Computed values

Within r2SCANh, MgTiO3 in C2/m is found to have a theoretical direct gap Eg,dir of 5.300 eV. Experimentally, MgTiO3 (geikielite, R-3) has a band gap of 3.7 eV.
Within GW (G₀W₀@r2SCAN), h-BN in P63/mmc (+2.4% shear strain between [11-20] and [0001]) is found to have a theoretical direct gap Eg,dir of 6.549 eV. Experimentally, BN (hexagonal layered, P63/mmc) has a smallest direct gap of 6.36 eV (film, 300 K, photocurrent excitation spectroscopy).
LiClF2 in R-3m was studied in rSCAN, where its theoretical direct gap Eg,dir equals 1.980 eV.
BaAu2SiTe4 in I222, No. 23 was studied in HSE06 hybrid DFT, where its theoretical direct gap Eg,dir equals 1.025 eV and its hole effective mass mh* harmonically averaged over directions equals 0.408 m_e.
zinc-blende GaN in F-43m, No. 216 (+1.2% biaxial strain in the (110) plane) was studied in HSE06 hybrid DFT, where its theoretical direct gap Eg,dir equals 2.832 eV. Experiment gives unstrained GaN (zincblende, F-43m) a band gap of 3.3 eV (extrapolated to 0 K).
Within MN15, Mg2SSe in P3m1 is found to have a theoretical direct gap Eg,dir of 5.057 eV.
Within HSE06+D3(BJ), TiS3 in Cmcm, No. 63 (+1.5% biaxial strain in the (010) plane) is found to have a theoretical direct gap Eg,dir of 0.997 eV, an E(ε) − E(0) of 3.658 meV/atom and an average in-plane stress (tensile positive) of 2.576 GPa. When unstrained TiS3 (P21/m) is measured, the band gap is 1.3 eV.
Within HISS, MgIn2SiN4 in I-42m, No. 121 is found to have a theoretical direct gap Eg,dir of 3.361 eV.
Within LDA (VWN), BiSbOS2 in P4/nmm (+3% biaxial strain in the (001) plane) is found to have a theoretical direct gap Eg,dir of 0.344 eV.
Within HSE03, CdHg2S3 in I-4m2, No. 119 is found to have a theoretical direct gap Eg,dir of 0.780 eV.
Within GW (G₀W₀@PBEsol), Sr2CaPbTe4 in P2/m, No. 10 is found to have a theoretical direct gap Eg,dir of 2.837 eV.
Cs3Bi3Te2SSe3 in Cm, No. 8 was studied in rMS-RPBEl, where its theoretical direct gap Eg,dir equals 1.133 eV.